First-principles data

SrSnS3 in R3m
functional: DFT-PBEsol
a-axis length: 4.005 Å
cell parameter along the c axis: 25.24 Å
density ρ: 4.298 g/cm3
mean distance to the closest neighbouring atom: 2.733 Å

delafossite AgCrO2 in R-3m
functional: DFT-PBEsol
remark: without LO-TO splitting
highest optical phonon frequency at Γ: 604 1/cm

HfSn3O8 in Cmmm
functional: PBEsol+U
atomic volume: 12.3 Å^3/atom

ordered Mg0.5Zn0.5O in P-4m2, at a pressure of 4 GPa
functional: DFT-PBEsol
calculated minimum direct energy gap: 1.970 eV
measured: Mg0.5Zn0.5O (alloy, P63mc): band gap 4.5 eV (film)

germanium monoselenide, sheet, isotropic in-plane strain of +1.5%
functional: DFT-HSE06
valence band maximum below the vacuum level: 5.04 eV

MgLiP in Pnma
functional: MACE-MPA-0 (machine-learned potential)
bulk modulus B0: 57 GPa

PtSTe, sheet
functional: DFT (LDA)
DOS near EF (about ±0.2 eV): 1.157 states/eV per atom

ordered BiSbSe1.5Te1.5 in Pm, -0.5% isotropic strain within the (001) plane
functional: PBE+D3(BJ)
a-axis length: 7.249 Å
b-axis length: 4.180 Å
cell parameter along the c axis: 10.19 Å
density ρ: 7.096 g/cm3
mean distance to the closest neighbouring atom: 2.907 Å
shortest Bi nearest-neighbour distance: 2.867 Å